We ran DFT (r2SCAN) on MoNb2Ta [Immm] and found that its DOS near EF (about ±0.2 eV) is 0.911 states/eV per atom, its mean Fermi velocity ⟨vF⟩ is 4.837 10⁵ m/s, its isotropically averaged Drude plasma energy is 6.725 eV and its bulk resistivity × MFP, directional mean is 6.814 10⁻¹⁶ Ω m².

We ran DFT (r2SCAN) on Al3PtCo2 [P4/mmm] and found that its DOS near EF (about ±0.2 eV) is 0.272 states/eV per atom.

We ran hybrid DFT (HSE06) on VCs2I3F [Immm] (+1% uniaxial strain along [010]) (remark: without LO-TO splitting) and found that its highest phonon wavenumber at q = 0 (without LO–TO splitting) is 245 cm-1.

We ran HISS on Zn4YAg [P6/mmm] and found that its average volume per atom is 18.0 Å³/atom.

When Mg3ZnO4 [P-6m2] (-0.75% biaxial strain in the (0001) plane) is calculated with LAK, the theoretical Eg is 3.25 eV.

We ran TASK on ScHOSe [P21/m] and found that its average electron effective mass is 1.26 m₀.

When Zn3Mg2Se4Te [R3m] is calculated with SevenNet-l3i5 (machine-learned potential), the Voigt–Reuss–Hill shear modulus is 17.71 GPa, the Young's modulus (Voigt–Reuss–Hill average) is 47.17 GPa, the C11 is 74.68 GPa, the C12 is 34.13 GPa, the C13 is 29.60 GPa and the C33 is 83.62 GPa.

When Zn4YMg2 [I4/mmm] is calculated with PET-OMAD-S (machine-learned potential), the lowest zone-centre optic mode frequency (negative when imaginary) is 64.34 cm-1.

When Ti2Nb4N3 [Cm] is calculated with DFT (PBEsol) (remark: without LO-TO splitting), the highest phonon wavenumber at q = 0 (without LO–TO splitting) is 624 cm-1.

We ran hybrid DFT (HSE06) on BiCsS2 [R3m] and found that its theoretical Eg is 1.85 eV. As measured, BiCsS2 (β, CsSbS2 type, P21/c) has a band gap of 1.43 eV.

When TiMgN2 [R-3m] (on the lattice of MgZrN2) is calculated with B1WC, the theoretical lowest direct bandgap is 2.348 eV.

We ran MVS on TiO2 (titanium dioxide) [Pna21] (+1% uniaxial strain along [010]) and found that its theoretical Eg is 3.98 eV. As measured, unstrained TiO2 (anatase, I41/amd) has a band gap of 3.2 eV.